crystal & space group & case & theory & remark & result & experiment \\
\hline
GaAl$_{7}$P$_{8}$ & Pm & - & LAK & - & conduction-band effective mass 0.35 m_0 & - \\
rock-salt silicon carbide & Fm$\bar{3}$m & - & DFT (PBE) & doubtful: it includes the strain energy of another functional's geometry & relative energy E$_{rel}$ (reference: R3m structure) 743.0 meV per atom & - \\
aluminum monoselenide & - & 2D sheet, uniaxial strain ε$_{xx}$ = +1.5%, x ∥ shortest lattice vector & GLLB-SC & - & directional harmonic mean hole mass ⟨1/m$_{h}$*⟩⁻¹ 0.790 m_0 & - \\
body-centered tetragonal indium & - & pressurized to 3 GPa & RPBE & - & mean density of states in a window of roughly ±0.2 eV centred on E$_{F}$ 0.449 states/eV per atom; average band velocity magnitude at E$_{F}$ 14.89 10⁵ m/s & - \\
NiCu2 & I4/mmm & -0.8% biaxial strain in the (001) plane & DFT (PBE) & - & volume 11 Å3/atom & - \\
TiSiC$_{2}$ & P6$_{3}$mc & - & DFT (PBE) & - & single-crystal elastic constant C13 117.6 GPa; single-crystal elastic constant C33 254.5 GPa; single-crystal elastic constant C44 54.15 GPa; Hill-averaged Poisson ratio 0.309; longitudinal acoustic velocity (polycrystalline average) 8.956 km s⁻¹; v$_{t}$ (polycrystal) 4.706 km s⁻¹ & - \\
hcp ruthenium & P6$_{3}$/mmc & - & GFN1-xTB (tight binding) & without LO-TO splitting & highest phonon wavenumber at q = 0 (without LO–TO splitting) 199 cm^-1 & - \\
WMoS$_{2}$Se$_{2}$ & - & 2D sheet, uniaxial strain ε$_{xx}$ = +3.2%, x ∥ shortest lattice vector & DFT (PBE) & - & theoretical minimum direct band gap 1.388 eV & - \\
GeSn$_{2}$N$_{4}$ & Pm & pressurized to 6 GPa & HSE06+D3(BJ) & - & theoretical minimum direct band gap 1.890 eV & - \\
2H-tungsten diselenide & P6$_{3}$/mmc & under biaxial strain of +0.5% in the (0001) plane & DFT (LDA) & - & theoretical E$_{gap}$ 0.8 eV & unstrained WSe2 (2H, P63/mmc): band gap = 1.3 eV (time-resolved ARPES) \\
TaNb$_{2}$N$_{3}$ & P$\bar{3}$m1 & pressurized to 10 GPa & DFT (LDA) & - & mean density of states in a window of roughly ±0.2 eV centred on E$_{F}$ 0.435 states/eV per atom & - \\
otavite (cadmium carbonate) & - & under biaxial strain of +0.75% in the (10$\bar{1}$0) plane & DFT (PBE) & - & conduction-band effective mass 0.56 m_0 & - \\
PdAuAl$_{4}$ & R$\bar{3}$m & - & DFT (PBE) & - & mean density of states in a window of roughly ±0.2 eV centred on E$_{F}$ 0.345 states/eV per atom & - \\
24R-ZnS & R3m & +2% uniaxial strain along [0001], other dimensions held & DFT (PBEsol) & - & directional harmonic mean hole mass ⟨1/m$_{h}$*⟩⁻¹ 0.400 m_0; E$_{strained}$ − E$_{unstrained}$ 3.069 meV per atom; uniaxial normal stress (compression negative) 2.805 GPa & unstrained ZnS (phase not stated): hole mass = 0.59 m_e \\
titanium disilicide & Fm$\bar{3}$m & - & DFT (PBEsol) & - & mean density of states in a window of roughly ±0.2 eV centred on E$_{F}$ 1.080 states/eV per atom; average band velocity magnitude at E$_{F}$ 3.392 10⁵ m/s; spin polarization near E$_{F}$ 9.49 %; largest on-site spin moment 0.143 μ_B & - \\
HfWO$_{5}$ & I4mm & - & PBE0@PBE & - & theoretical E$_{gap}$ 3.9 eV & - \\